Calculated properties

[DFT-PBE] C1 Hf4 N7 Zr4 (#38), at 5 GPa: density of states within about 0.4 eV of the Fermi energy = 0.268 states/eV per atom
[DFT (LDA)] Al2 In1 N3 (#164), +2% biaxial strain in the (0001) plane: calculated bandgap energy = 1.82 eV
[DFT-PBEsol] Ga2 In1 P3 (#156): Debye temperature from elastic constants = 372.6 K
[PET-OMat-S (machine-learned potential)] Ge1 Si2 Sn1 (#115), +2.4% biaxial strain in the (001) plane: lowest optical phonon frequency at Γ (imaginary shown as negative) = 82.05 cm^-1
[LAK] tetragonal WSi2 (I4/mmm), -2% uniaxial strain along [100]: mean atomic volume = 13.3 Å³ per atom [measured: unstrained WSi2 (I4/mmm): volume = 13.48 Å³/atom (diffraction)]
[DFT-PBE] La2Zr2O7 pyrochlore: mean atomic volume = 14.6 Å³ per atom [measured: volume = 14.35 Å³/atom (diffraction)]
[MACE-MPA-0 (machine-learned potential)] Bi1 Fe1 O6 Sr2 (#225) (remark: not the ground state): mean atomic volume = 13.9 Å³ per atom
[PET-MAD-S 1.6 (machine-learned potential)] Cl1 Cs1 F1 Rb1 (#123): enthalpy of formation = -2.44 eV atom⁻¹
[DFT (LDA)] Co5 La1 (#66), -3.6% uniaxial strain along [010]: maximum first-shell bond length around lanthanum = 3.158 Å, average strain perpendicular to the loading direction = 1.411 %
[SevenNet-l3i5 (machine-learned potential)] Al2 Ga1 In2 P5 (#160), +2.4% uniaxial strain along [1-100]: mean atomic volume = 23.2 Å³ per atom
[PET-MAD-S 1.6 (machine-learned potential)] Al4 Ta1 Ti1 (#38): lowest optical phonon frequency at Γ (imaginary shown as negative) = 167.2 cm^-1
[SCAN] Ge1 Si1 (#194): average Fermi velocity = 12.08 10⁵ m/s
[vdW-DF2] C1 Hf1 N2 Ti2 (#156), +2% biaxial strain in the (0001) plane, other dimensions held: density of states within about 0.2 eV of the Fermi energy = 0.417 states/eV per atom, energy difference ΔE with respect to the unstrained lattice = 14.55 meV/atom, average in-plane normal stress (+ tensile, − compressive) = 9.873 GPa
[MACE-MPA-0 (machine-learned potential)] C1 Hf1 N2 Nb2 (#164): lowest optical phonon frequency at Γ (imaginary shown as negative) = 76.70 cm^-1
[RPBE] Ge1 Ni4 Si3 (#146), -1% biaxial strain in the (11-20) plane: density of states within about 0.2 eV of the Fermi energy = 0.373 states/eV per atom, energy difference ΔE with respect to the unstrained lattice = 1.882 meV/atom, average in-plane normal stress (+ tensile, − compressive) = -2.370 GPa
[DFT-PBE] As2 Cu1 Y1 (#129): mean atomic volume = 18.9 Å³ per atom [measured: volume = 18.67 Å³/atom (293 K, diffraction)]